Simulation summary

Calculations on Bi2Au2Sn (P3m1) with OFR2 (remark: doubtful: it includes the strain energy of another functional's geometry) yield a heat of formation of 0.03 eV atom⁻¹.

With DFT (PBEsol), we obtain for MoRu2 (C2/m, No. 12) (+3% strain along [100], no Poisson relaxation) a DOS near EF (about ±0.2 eV) of 0.854 states/eV per atom, a strain energy per atom of 19.57 meV per atom and a uniaxial normal stress (compression negative) of 14.34 GPa.

Calculations on RhCu4Ag4 (I4/mmm, No. 139) with hybrid DFT (HSE06) yield a heat of formation of 0.12 eV atom⁻¹.

With vdW-DF-cx, we obtain for CoSnF6 (I4/m, No. 87) (AFM, alternating (001) planes) a maximum spin magnetic moment on a single atom of 2.619 Bohr magnetons.

With optB88-vdW, we obtain for Fe8Al (I4/mmm) a magnetic moment of 1.71 μ_B/atom.

With vdW-DF-C09, we obtain for ZnHgSSe (P3m1, No. 156) ((10-10) plane strained biaxially by -3%) (remark: without LO-TO splitting) a highest optical phonon frequency at Γ of 327 cm^-1.

With hybrid DFT (HSE06), we obtain for CuCrO4 (Cmcm, No. 63) (+1.6% strain applied along the [100] axis) a maximum spin magnetic moment on a single atom of 0.778 Bohr magnetons.

Calculations on TaVAl6 (Amm2, No. 38) with DFT (r2SCAN) yield a heat of formation of -0.35 eV atom⁻¹.

Calculations on CO2 (Pbcn, No. 60) with DFT-LDA (remark: without LO-TO splitting) yield a highest optical phonon frequency at Γ of 2474 cm^-1. In experiments on CO2 (alpha-CO2 (cubic), Pa-3), the highest zone-centre phonon is 2344 cm⁻¹ (film, 65 K, infrared transmission spectroscopy).

Calculations on Ir3Fe3Pd (Cmcm, No. 63) (at 9 GPa) with DFT (r2SCAN) yield a cell volume per atom of 13.1 Å^3/atom.

Calculations on Sr3Cu2Fe2O5S2 (I4/mmm, No. 139) with PBEsol+DMFT yield a largest paramagnetic-state d-shell local moment at long times of 4.634 Bohr magnetons and a largest instantaneous d-electron local moment of 4.668 Bohr magnetons.

With hybrid DFT (HSE06), we obtain for Co4Pd3Ni3 (P3m1, No. 156) (+2% strain applied along the [11-20] axis) a magnetic moment of 1.18 μ_B/atom.

Calculations on Sr2MoRhO6 (R-3, No. 148) with CHGNet 0.3.0 (machine-learned potential) yield a cell volume per atom of 12.8 Å^3/atom.

Calculations on LaYO3 (P-6m2, No. 187) ((0001) plane strained biaxially by +1.6%) with HSE06+BSE yield a refractive index at λ = 589 nm from the Bethe–Salpeter equation of 1.927.

Calculations on ZrSn2Se6 (P-3m1, No. 164) with r²SCAN+rVV10 (remark: doubtful: it includes the strain energy of another functional's geometry) yield a heat of formation of -0.82 eV atom⁻¹.

With HSE06+D3, we obtain for SbNS2Cl6 (Immm) (at 6 GPa) a lattice constant a of 6.622 Å, a b-axis lattice constant of 7.479 Å, a lattice constant c of 8.485 Å, a crystallographic density Dx of 3.261 g cm⁻³, a mean nearest-neighbour distance of 2.081 Å and a smallest first-neighbour distance of antimony of 2.323 Å. Experimentally, SbNS2Cl6 (Immm) has a = 7.07, b = 7.976, c = 9.299 Å (diffraction, on the paper's own axes).